Computed values

* L12 cerium trialuminide: r²SCAN shear modulus 59 GPa, Young's modulus 138 GPa
* trigonal titanium tantalum tin carbide Ti11Ta7Sn9C12 (P31m, no. 157): r²SCAN shear modulus 98 GPa, Young's modulus 244 GPa
* orthorhombic yttrium tungsten oxide YWO4 (Cmmm, no. 65): r2SCAN+U shear modulus 82 GPa, Young's modulus 216 GPa
* hexagonal LaAu5 intermetallic (P6/mmm, no. 191): r²SCAN shear modulus 26 GPa, Young's modulus 74 GPa
* pyrochlore-type indium disilicate: r²SCAN shear modulus 109 GPa, Young's modulus 287 GPa
* monoclinic Ca2TiSiO6 (P21/c, no. 14): r²SCAN shear modulus 128 GPa, Young's modulus 320 GPa; vs experimental value: Ca2TiSiO6 (Fm-3m): shear modulus = 109 GPa (ultrasonic interferometry)
* monoclinic CuMg(OH)4 (P21/c, no. 14): r2SCAN+U+rVV10 shear modulus 33 GPa, Young's modulus 85 GPa
* hexagonal Hf7B10N2 (P-6m2, no. 187): r²SCAN shear modulus 235 GPa, Young's modulus 542 GPa
* rhombohedral barium iridium oxide Ba3Ir2O9 (R-3c, no. 167): r2SCAN+rVV10 shear modulus 39 GPa, Young's modulus 101 GPa
* CsLi2TlSiO4 (Ima2): GGA-PBEsol shear modulus 25 GPa, Young's modulus 64 GPa
* orthorhombic manganese aluminum boride Mn4AlB5 (Cmcm, no. 63): r²SCAN shear modulus 147 GPa, Young's modulus 353 GPa
* trigonal titanium oxide Ti3O (P312, no. 149): r²SCAN shear modulus 75 GPa, Young's modulus 195 GPa
* Nb2PSe2 (R3m): r²SCAN shear modulus 26 GPa, Young's modulus 64 GPa
* monoclinic sodium bismuth oxide Na3Bi2O6 (C2, no. 5): r²SCAN shear modulus 28 GPa, Young's modulus 72 GPa
* Sr2SnO4 (Pbam): r²SCAN shear modulus 57 GPa, Young's modulus 148 GPa
* antiperovskite Ca3PbO: r²SCAN shear modulus 50 GPa, Young's modulus 117 GPa
* 2H delafossite YCuO2: r²SCAN shear modulus 36 GPa, Young's modulus 100 GPa
* LiAlSiTe2Se2 (C2): r2SCAN+rVV10 shear modulus 15 GPa, Young's modulus 37 GPa
* orthorhombic platinum silicide PtSi2 (Pnnm, no. 58): r²SCAN shear modulus 80 GPa, Young's modulus 205 GPa
* Ca3TeO6 (Ia-3): r²SCAN shear modulus 59 GPa, Young's modulus 151 GPa
* tetragonal Ge2Si (P-42m, no. 111): r²SCAN shear modulus 61 GPa, Young's modulus 146 GPa
* DyICl2 (C2/m): r2SCAN+rVV10 shear modulus 6 GPa, Young's modulus 16 GPa
* α-thorium disilicide: r²SCAN shear modulus 44 GPa, Young's modulus 117 GPa
* MgFeGe2 (Pbam): r²SCAN shear modulus 42 GPa, Young's modulus 107 GPa
* BiNbO4 (Pnna): r²SCAN shear modulus 35 GPa, Young's modulus 92 GPa
* orthorhombic Li2BiSbO6 (Pnn2, no. 34): r²SCAN shear modulus 55 GPa, Young's modulus 140 GPa
* hexagonal barium iridium telluride Ba3IrTe5 (P63/mcm, no. 193): r²SCAN shear modulus 12 GPa, Young's modulus 31 GPa
* orthorhombic YPd intermetallic (Cmcm, no. 63): r²SCAN shear modulus 28 GPa, Young's modulus 75 GPa
* orthorhombic cesium actinium fluoride Cs2AcF5 (Pnma, no. 62): r²SCAN shear modulus 13 GPa, Young's modulus 35 GPa
* ZnTa2O6 (C2): GGA-PBEsol shear modulus 54 GPa, Young's modulus 139 GPa
* trigonal tantalum indium carbide Ta3In2C2 (P-3m1, no. 164): r²SCAN shear modulus 98 GPa, Young's modulus 247 GPa
* monoclinic silver vanadium oxide Ag11V12O36 (C2, no. 5): r²SCAN shear modulus 10 GPa, Young's modulus 28 GPa